Computed values

| Crystal | Space group | Case | Functional | Remark | Computed energy gap [eV] | experiment |
|---|---|---|---|---|---|---|
| Ca6Cr2O | Fm-3m | - | DFT (PBEsol) | not the ground state | 0.00 | - |
| SiO2 | P6_322 | - | HSE06 hybrid DFT | - | 7.32 | SiO2 (P3221): optical gap = 8.5 eV (the onset of absorption, not the exciton's peak, at 80 K, by optical absorption, on a single crystal) |
| La2YMn4Sn4 | Immm | - | HSE06 hybrid DFT | not the ground state | 0.00 | - |
| FeB2 | P6/mmm | on the lattice of AlB2 | PBEsol+SOC | - | 0.00 | - |
| Sc2MnRu3 | P-3m1 | - | mBEEF | - | 0.00 | - |
| Hf2SnS4Se2 | P3m1 | - | DFT-LDA | - | 0.41 | - |
| ZrMoSiC3 | P3m1 | on the lattice of TiMoSiC3 | HSE06 hybrid DFT | - | 0.00 | - |
| orthorhombic MnAl6 | - | - | HSE06 hybrid DFT | - | 0.00 | band gap = 0 eV (metallic, no gap) |
| Ag12Sn2BiPb | I4/mmm | - | DFT (PBEsol) | - | 0.00 | - |
| CoNi12Cu3 | P4/mmm | - | HSE06 hybrid DFT | - | 0.00 | - |
| Ti5Ir6Al | Immm | - | HSE12 | - | 0.00 | - |
| CuAs2O4 | P42/mbc | -0.75% biaxial strain in the (110) plane | r2SCAN+D3(BJ) | - | 1.51 | - |
| CuSn5Sb4 | I4/mmm | - | r2SCAN meta-GGA | - | 0.00 | - |
| MoSe2 | P-6m2 | at 2 GPa | DSH | - | 1.32 | MoSe2 (2H, P63/mmc) at ambient pressure: band gap = 1.1 eV (indirect, bulk) |
| BSb | P42/mnm | +3.6% shear strain between [110] and [001] | SOGGA11-X | - | 2.72 | - |
| MgCdSn4O6 | Pm | - | r2SCAN meta-GGA | - | 0.29 | - |
| ScTaO4 | P21212 | - | HSE06 hybrid DFT | - | 4.83 | - |
| wurtzite ZnTe | P63mc | -1% uniaxial strain along [11-20] | HSE12s | - | 2.29 | ZnTe (P63mc): band gap = 2.3 eV (nanostructure, micro-photoluminescence of single nanowires at room temperature) |
| SnCd4Te5 | R3m | - | HSE06 hybrid DFT | - | 1.31 | - |
| V9Se8 | P1 | - | r2SCAN+SOC | - | 0.00 | - |
| BeMg3S2Se2 | R3m | - | HSE06 hybrid DFT | - | 3.57 | - |
| MnN2O2 | P-3m1 | - | PBEsol+DMFT | - | 2.10 | - |